Calculated properties

Within DFT (PBEsol), tetragonal TlGaBi2 (P4/mmm) ((001) plane strained biaxially by -1%) is found to have a cell volume per atom of 27.5 Å3/atom. In experiments on unstrained BP (F-43m), the volume is 11.77 Å³/atom (diffraction). Within DFT-LDA, wurtzite BP (P63mc) (uniaxially strained by +3% along [11-20]) is found to have a cell volume per atom of 11.6 Å3/atom. monoclinic HfNb3S8 (P2/m) was studied in rev-vdW-DF2 (remark: doubtful: it includes the strain energy of another functional's geometry), where its relative energy vs. P-3m1 ordering equals 0.418 meV/atom. Experiment gives unstrained AgHgAsS3 (Cc) a band gap of 1.9 eV (powder). Within HSE06@PBE, AgHgAsS3 (Cc) (+0.5% biaxial strain in the (001) plane) is found to have a calculated band gap Eg of 2.02 eV. Within DFT (PBEsol), monoclinic Sc2NbSbO8 (Cm) is found to have a cell volume per atom of 13.6 Å3/atom. Within DFT (PBE), orthorhombic RbLiTa2O6 (Amm2) ((001) plane strained biaxially by -3%) is found to have a cell volume per atom of 12.7 Å3/atom. Within DFT (r2SCAN), trigonal HgZnSe2 (P3m1) ((0001) plane strained biaxially by -1%) is found to have a cell volume per atom of 25.8 Å3/atom. Within DFT-LDA, rhombohedral MgHg4O5 (R3m) is found to have a cell volume per atom of 15.4 Å3/atom. In the lab, ZrO2 (tetragonal, P42/nmc) shows a smallest direct gap of 5.87 eV (film, nanostructure, 5 nm layers in Al2O3 nanolaminate, Al2O3 absorption subtracted, optical transmission and reflection). Within GW (G0W0 from PBE), ZrO2 (P42/nmc) (-2.4% biaxial strain in the (001) plane) is found to have a calculated lowest direct bandgap of 5.859 eV. tetragonal PbZnSnSe4 (I-4) (uniaxial strain ∥ [001]: +2%, transverse dimensions constant) was studied in r²SCAN+rVV10, where its calculated band gap Eg equals 0.89 eV. Within DFT (PBEsol), monoclinic LuScSi2O7 (C2) ((100) plane strained biaxially by +3.6%) is found to have a strain energy Es of 20.84 meV/atom and an average in-plane stress (σxx + σyy)/2 (tensile > 0) of 7.748 GPa. Within DFT (PBE), Sr2HfZrO6 (P4/mmm) is found to have a cell volume per atom of 14.4 Å3/atom.